Calculated properties

HSE06 gives TiRh2 (space group Cmmm) (+1% biaxial strain in the (001) plane) a V/N of 14 A^3/atom. SevenNet-l3i5 (machine-learned potential) predicts that Sr2HfPtO6 (space group C2/m) has a V/N of 13 A^3/atom. r2SCAN gives LaAgMgGa4 (space group P4/mmm) a V/N of 21 A^3/atom. In the lab, CdSe (P63mc) shows a volume of 28.05 Å³/atom (diffraction). Stillinger-Weber (force field) gives cadmium selenide (CdSe) (space group R3m) a V/N of 28 A^3/atom. PBEsol gives ordered BaAl0.5Ga1.5Se4 (space group Pm) a V/N of 28 A^3/atom. PET-MAD-S 1.6 (machine-learned potential) predicts that TaRh (space group Cmcm) has a V/N of 16 A^3/atom. In experiments on HfPt (Pm-3m), the volume is 16.85 Å³/atom (diffraction). HSE06 gives HfPt (space group Pmma) a V/N of 18 A^3/atom. r2SCAN+SOC predicts that ordered Mg0.5Hg0.5C2N2S2 (space group I-4) has a V/N of 20 A^3/atom. r2SCAN gives ordered RhCd0.5Hg1.5 (space group Cmmm) (uniaxially strained by +3% along [010]) a V/N of 18 A^3/atom. PBEsol predicts that Sc3Ru2Tl (space group P4/mmm) has a V/N of 18 A^3/atom. r2SCAN gives Rb2YScSe4 (space group P2/m) (uniaxially strained by +1.2% along [001]) a V/N of 29 A^3/atom. As measured, KLiSe (P4/nmm) has a volume of 24.62 Å³/atom (diffraction). SevenNet-0 (machine-learned potential) predicts that KLiSe (space group P-6m2) has a V/N of 26 A^3/atom. PBEsol predicts that CdMgS2 (space group Pmn21) has a V/N of 24 A^3/atom. r2SCAN+rVV10 gives WHfS3Se (space group P3m1) a V/N of 21 A^3/atom. In the lab, unstrained HgSe (F-43m) shows a volume of 28.15 Å³/atom (diffraction). MACE-MPA-0 (machine-learned potential) gives zinc-blende HgSe (space group F-43m) (-0.5% uniaxial strain along [111]) a V/N of 31 A^3/atom. PET-MAD-S 1.6+D3(BJ) (machine-learned potential) gives ordered Cs0.5Rb0.5F (space group P4/mmm) a V/N of 21 A^3/atom. HSE03 predicts that CaCu4In (space group F-43m) has a V/N of 16 A^3/atom. LDA predicts that Ta4AlSi (space group I422) has a V/N of 16 A^3/atom. r2SCAN gives ordered In0.4Al0.6P0.6Sb0.4 (space group R3m) a V/N of 26 A^3/atom. r2SCAN gives SrPbFeTaO6 (space group F-43m) (remark: not the ground state) a V/N of 13 A^3/atom. r2SCAN gives InRuAs (space group P-62m) a V/N of 17 A^3/atom. vdW-DF predicts that Y2LuF3Br6 (space group C2/m) has a V/N of 30 A^3/atom. r2SCAN gives Ni2PdGe (space group P4/mmm) a V/N of 12 A^3/atom. optPBE-vdW predicts that ordered Hg0.75Cd0.25Se0.5Te0.5 (space group R3m) has a V/N of 34 A^3/atom. Measurements on unstrained CdS (P63mc) find a volume of 25.12 Å³/atom (diffraction). Stillinger-Weber (force field) gives wurtzite cadmium sulfide (space group P6_3mc) (uniaxially strained by -2% along [0001]) a V/N of 25 A^3/atom. r2SCAN+D4 gives BiAsTe (space group C2/m) (under 1 GPa) a V/N of 31 A^3/atom. PET-OMat-S (machine-learned potential) predicts that Sn2Ge5Si (space group P3m1) (-1.5% uniaxial strain along [0001]) has a V/N of 26 A^3/atom. Experimentally, BaMnPF (P4/nmm) has a volume of 20.75 Å³/atom (293 K, diffraction). HSE06 gives BaMnPF (space group P4/nmm) a V/N of 22 A^3/atom. r2SCAN predicts that Ru2Rh (space group R32) has a V/N of 14 A^3/atom. PBEsol gives ZrFeRhGa (space group F-43m) a V/N of 14 A^3/atom. LDA gives ordered Ti3In0.5Ga0.5 (space group P-6m2) a V/N of 16 A^3/atom. LDA gives RbKPb2S3 (space group Cm) a V/N of 29 A^3/atom.